crystal	symmetry	case	functional	remark	result	observed
davemaoite (CaSiO3)	Pm-3m	-	PBEsol	-	V/N 9.2 Å³ per atom	CaSiO3 (P-1): volume = 13.26 Å³/atom (diffraction)
rhombohedral Al4Zr2C5	R-3m	+0.75% biaxial strain in the (0001) plane	TPSS	-	electronic density of states near the Fermi level (within about 0.4 eV) 0.170 states/eV per atom	-
tetragonal GdScSi4	I-4m2	-	r2SCAN	-	electronic density of states near the Fermi level (within about 0.2 eV) 0.339 states/eV per atom; spin polarization near the Fermi level 2.61 %; largest on-site spin moment 6.796 μ_B	-
monoclinic ordered Hf0.25Zr0.5Ti0.25N	P2/m	+3.6% biaxial strain in the (001) plane	PET-OMAD-S (machine-learned potential)	-	strain-induced change in total energy 32.31 meV/atom; mean in-plane normal stress in the tension-positive convention 12.89 GPa	-
monoclinic ZnSnF6	Pm	-4.5% biaxial strain in the (100) plane	PET-OMAD-S (machine-learned potential)	-	strain-induced change in total energy 19.48 meV/atom; mean in-plane normal stress in the tension-positive convention -4.332 GPa	-
tetragonal CaTiO3	P4mm	-	PBEsol	doubtful: it relaxed to a cell whose proportions differ from the given one's by over 8%	computed VBM–CBM gap 2.22 eV	CaTiO3 (Pnma): band gap = 3.49 eV
hexagonal ordered InGa0.5Al0.5O3	P-6m2	+3% biaxial strain in the (11-20) plane	PBEsol+D3(BJ)	-	computed min. direct gap 1.543 eV	-
B2 CsBr	-	+1.2% biaxial strain in the (110) plane	PBEsol	-	V/N 38.9 Å³ per atom	-
monoclinic ordered In0.4Al0.6P0.4As0.6	Cm	+2.4% uniaxial strain along [001], other dimensions held	PET-OMAD-S (machine-learned potential)	-	strain-induced change in total energy 5.072 meV/atom; σ_uniaxial (tensile > 0) 2.837 GPa	-
Ba2TaSnO6	P4/mmm	-	MACE-MPA-0 (machine-learned potential)	-	frequency of the lowest Γ-point optical mode (negative values denote imaginary frequencies) -57.60 cm-1	-
monoclinic ordered ZnS0.25Se0.375Te0.375	Pm	-4.5% biaxial strain in the (001) plane, other dimensions held	GLLB-SC	-	hole effective mass m_h* harmonically averaged over directions 0.300 m_e	-
monoclinic Bi3SbSeTe5	Pm	-	PBE+D3(BJ)	-	computed min. direct gap 0.242 eV	-